Crystal	Symmetry	System	Theory	Remark	Result	measured
CoPd	P4/mmm	-	LDA (VWN)	-	density of states N(E) averaged over approximately E_F ± 0.2 eV 1.274 states/eV per atom; spin polarization near the Fermi level -76.12 %; largest atomic spin magnetic moment 1.868 μB	CoPd (alloy, Fm-3m): ordered moment 2 μB (for Co, neutron diffuse scattering)
Hf2Zr2C3N	R3m	under uniaxial strain of +1.5% in the [0001] direction	r2SCAN	-	density of states N(E) averaged over approximately E_F ± 0.2 eV 0.151 states/eV per atom	-
Y2BiAlO6	Fm-3m	under an applied pressure of 20 GPa	r2SCAN+rVV10	-	density of states N(E) averaged over approximately E_F ± 0.2 eV 0.120 states/eV per atom	-
Ga3PAsSb	P3m1	using the Al3PAsSb cell parameters	PBE	-	density of states N(E) averaged over approximately E_F ± 0.2 eV 0.024 states/eV per atom	-
B2 AlNi	-	-	AM05	-	density of states N(E) averaged over approximately E_F ± 0.2 eV 0.417 states/eV per atom; mean carrier speed at the Fermi energy 7.302 10⁵ m/s	-
SrInVO4	I4mm	using the SrInCrO4 cell parameters	r2SCAN	-	density of states N(E) averaged over approximately E_F ± 0.2 eV 0.355 states/eV per atom	-
TiNiSi	P-62m	-	PBEsol	doubtful	density of states N(E) averaged over approximately E_F ± 0.2 eV 0.416 states/eV per atom	-
D022 TaPd3	I4/mmm	-	revTPSS	-	density of states N(E) averaged over approximately E_F ± 0.2 eV 0.350 states/eV per atom; mean carrier speed at the Fermi energy 5.402 10⁵ m/s	-